First-principles data

With r²SCAN, we obtain for Cu₂GeSe₃ (space group Cm) a formation enthalpy of -0.23 eV/atom. Experimentally, Cu2GeSe3 (Cc) has a formation enthalpy of -173.9 kJ/mol (powder, 298 K, EMF with a solid Cu+ electrolyte). Calculations on GaNiIrMg (space group F-43m) with vdW-DF-C09 yield a formation enthalpy of -0.38 eV/atom. Calculations on PtAu2Cu4 (space group Cmmm) with PBEsol yield a formation enthalpy of -0.03 eV/atom. With GAM, we obtain for Co₃WMn (space group Cc) (remark: doubtful: it includes the strain energy of another functional's geometry) a formation enthalpy of 0.30 eV/atom. Calculations on PdUAs₂ (space group P4/nmm) with mBEEF (remark: doubtful: it includes the strain energy of another functional's geometry) yield a formation enthalpy of -0.58 eV/atom. With PET-OMat-S (machine-learned potential), we obtain for ordered ZrSSe₀.₅Te₀.₅ (space group P2₁/m) (remark: doubtful: it relaxed to a cell whose proportions differ from the given one's by over 8%) a formation enthalpy of -1.34 eV/atom. Calculations on Pd₂RhY₂LaSi₃ (space group Amm2) with MACE-MPA-0 (machine-learned potential) yield a formation enthalpy of -0.89 eV/atom. Calculations on BaSrInVO6 (space group F-43m) with r²SCAN yield a formation enthalpy of -2.66 eV/atom. With OFR2, we obtain for Sn₂AgAu₈ (space group C2/m) (remark: doubtful: it includes the strain energy of another functional's geometry) a formation enthalpy of -0.02 eV/atom. Calculations on Cu2Ge3 (space group P63/mmc) with PBEsol yield a formation enthalpy of 0.07 eV/atom. Calculations on CoNi₇ (space group R-3m) with r²SCAN yield a formation enthalpy of 0.09 eV/atom. Calculations on Pt₂HfNbTe₈ (space group C2/m) with rev-vdW-DF2 (remark: doubtful: it includes the strain energy of another functional's geometry) yield a formation enthalpy of -0.52 eV/atom.